| Crystal | Space group | System | observed | Functional | Volume [Å³ per atom] |
|---|---|---|---|---|---|
| TiIn | P4/mmm | - | - | GAM | 19.5 |
| ordered Ga$_{0.4}$Al$_{0.6}$As | Cm | at 1 gigapascals | - | PBEsol | 22.5 |
| BaB$_{2}$PbO$_{6}$ | R$\bar{3}$ | - | - | PBEsol | 13.6 |
| Al$_{3}$BN$_{2}$P$_{2}$ | P$\bar{4}$m2 | at 8 gigapascals | - | optB88-vdW | 12.7 |
| ordered GaP$_{0.4}$As$_{0.6}$ | Cm | at 6 gigapascals | - | r²SCAN+rVV10 | 20.1 |
| Cs$_{2}$ScBiTe$_{4}$ | P2/m | - | - | r2SCAN | 39.0 |
| RbZn$_{2}$BO$_{3}$Cl$_{2}$ | R32 | at 1.5 gigapascals | - | SevenNet-0 (machine-learned potential) | 21.2 |
| Mo$_{2}$RhAl$_{9}$ | P312 | - | - | PBEsol | 14.9 |
| La$_{4}$CdNiO$_{4}$ | Cmmm | - | - | LDA | 20.3 |
| α-N | Pa-3 | at 2 GPa | - | vdW-DF3-opt1 | 15.9 |
| SiP | P$\bar{3}$m1 | (0001) biaxial strain, ε = +2% | unstrained SiP (Cmc21): volume 20.64 Å³/atom (293 K, diffraction) | rev-vdW-DF2 | 20.7 |
| YTlPbI$_{6}$ | P312 | - | - | BLYP | 52.3 |